Computed values

When corundum-type In2S3 is calculated with DD-RSH-CAM, the calculated E_gap is 1.55 eV. Measurements on In2S3 (β, I41/amd) find a band gap of 2.0 eV (direct).

We ran PBEsol on tetragonal ZrPd3 in I4/mmm, tetragonal and found that its stiffness matrix element C13 is 156.1 GPa, its stiffness matrix element C33 is 271.5 GPa, its stiffness matrix element C44 is 103.1 GPa, its Drude plasma energy ħω_p averaged over directions is 4.300 eV, its ħω_p,ab is 4.207 eV and its unscreened plasma frequency along c is 4.481 eV.

We ran HSE12 on LiGaF4 in Cmmm and found that its calculated min. direct gap is 8.743 eV.

We ran r2SCAN on tetragonal K2RuClBr5 in I4mm, tetragonal (remark: doubtful: it relaxed to a cell whose proportions differ from the given one's by over 8%) and found that its calculated E_gap is 0.20 eV.

We ran B1WC on orthorhombic MgZnO2 in Pmmn, orthorhombic (-0.75% equibiaxial strain in (100)) and found that its calculated E_gap is 3.95 eV. Experiment gives Mg0.5Zn0.5O (alloy) a band gap of 4.5 eV (film, metastable solid solution).

When trigonal Ti2ZrS5Se in P3m1, trigonal is calculated with HSE12s+SOC, the calculated min. direct gap is 0.547 eV.

When tetragonal Sr2La4Pd3Pt3 in I4/mmm, tetragonal is calculated with PET-MAD-S 1.6 (machine-learned potential), the formation enthalpy is -0.93 eV/atom.

We ran PBEsol on monoclinic Pd2P4S11O in P2, monoclinic and found that its incompressibility is 22 GPa.

When hexagonal Mo4AlSiN2 in P-6m2, hexagonal is calculated with PBEsol, the calculated E_gap is 0.00 eV.

When orthorhombic La2InGa3Al4 in Amm2, orthorhombic is calculated with r2SCAN (remark: without LO-TO splitting), the top zone-centre optical mode is 287 1/cm.

We ran RS-DDH on tetragonal BaSrCa2Sb2O in I4mm, tetragonal and found that its calculated E_gap is 1.34 eV.

When IrN2 in P21/c (-0.75% uniaxial strain along [100]) is calculated with HSE06, the largest N–ligand distance in the first coordination shell is 1.414 Å and the average lateral strain is 0.126 %.

We ran LDA on TiCo2Ge in Fm-3m (+1% biaxial strain in the (110) plane) and found that its net magnetization is 0.37 Bohr magnetons per atom. Experimentally, TiCo2Ge (Fm-3m) has a net moment of 0.497 μB/atom (roughly, at 2 K, by SQUID magnetometry, on a polycrystal).

When tetragonal MgNiSi in P4/nmm, tetragonal is calculated with OFR2, the volume per atom is 14.7 Å³ per atom.

When tetragonal Nb2RuZn in P4/mmm, tetragonal is calculated with r2SCAN, the volume per atom is 16.0 Å³ per atom.

When Zr2Te3SeCl4 in Cm is calculated with r2SCAN, the volume per atom is 30.0 Å³ per atom.

When cubic Cs2HfCl6 in Fm-3m, cubic is calculated with r2SCAN, the lowest zone-centre optic mode frequency (negative when imaginary) is 50.34 1/cm, the directionally averaged lattice thermal conductivity κL at 300 K is 0.427 W/(m·K) and the average lattice thermal conductivity of the isotopically pure crystal at 300 K is 0.429 W/(m·K).

We ran r2SCAN on MgZn3Se3Te in R3m (remark: without LO-TO splitting) and found that its top zone-centre optical mode is 291 1/cm.

We ran r2SCAN on MoN2 in P-6m2 (-3% biaxial strain in the (0001) plane, other dimensions held) and found that its strain energy per atom is 43.26 meV per atom and its average in-plane normal stress (+ tensile, − compressive) is -25.44 GPa.

We ran PBEsol+D3(BJ) on monoclinic Cd4S3Te in Cm, monoclinic (uniaxial strain ε = -1.5% along [100]) and found that its volume per atom is 26.0 Å³ per atom.

When monoclinic In2ZnSiN4 in Pm, monoclinic is calculated with MACE-MPA-0 (machine-learned potential), the volume per atom is 13.6 Å³ per atom.

We ran r2SCAN on orthorhombic GaAlPSb in Pmm2, orthorhombic ((010) in-plane biaxial strain of +3%, no out-of-plane cell relaxation) and found that its average nearest-neighbor distance ⟨dNN⟩ is 2.512 Å, its smallest first-neighbour distance of aluminum is 2.451 Å and its largest Al–ligand distance in the first coordination shell is 2.680 Å.

We ran r2SCAN+D3(BJ) on monoclinic InBi5S2Se2Te5 in Cm, monoclinic and found that its average distance between Bi and its 6 nearest neighbours is 3.039 Å and its average distance between In and its 6 nearest neighbours is 2.901 Å.

When trigonal RbLiTeI6 in P312, trigonal is calculated with PBEsol+D3 (remark: doubtful: it relaxed to a cell whose proportions differ from the given one's by over 8%), the formation enthalpy is -1.09 eV/atom.

We ran HSE06 on tetragonal BaCuGa in P4/nmm, tetragonal and found that its calculated E_gap is 0.00 eV.

We ran r2SCAN+rVV10 on tetragonal In2GaF5 in I4mm, tetragonal (remark: without LO-TO splitting) and found that its top zone-centre optical mode is 588 1/cm.

We ran r2SCAN on Sc3ZnS in Pm-3m and found that its volume per atom is 21.7 Å³ per atom.

We ran PET-MAD-S 1.6 (machine-learned potential) on SnSi3 in P-4m2 (-1.5% uniaxial strain along [100]) and found that its volume per atom is 23.3 Å³ per atom.

When rhombohedral Y2ZnCo3 in R-3m, rhombohedral is calculated with r2SCAN (remark: doubtful: it relaxed to a cell whose proportions differ from the given one's by over 8%), the calculated E_gap is 0.00 eV.

We ran PBEsol on tetragonal ZrCo2As2 in I4/mmm, tetragonal and found that its lowest zone-centre optic mode frequency (negative when imaginary) is 122.0 1/cm.

When monoclinic Cs2CaZn2Se3S in Cm, monoclinic (using the Cs2SrZn2Se3S cell parameters) is calculated with PET-OMat-S (machine-learned potential), the lowest zone-centre optic mode frequency (negative when imaginary) is 36.34 1/cm.

We ran PBEsol on Nb5Ru in P4/mmm (+1.6% uniaxial strain along [100]) and found that its lowest zone-centre optic mode frequency (negative when imaginary) is 77.60 1/cm.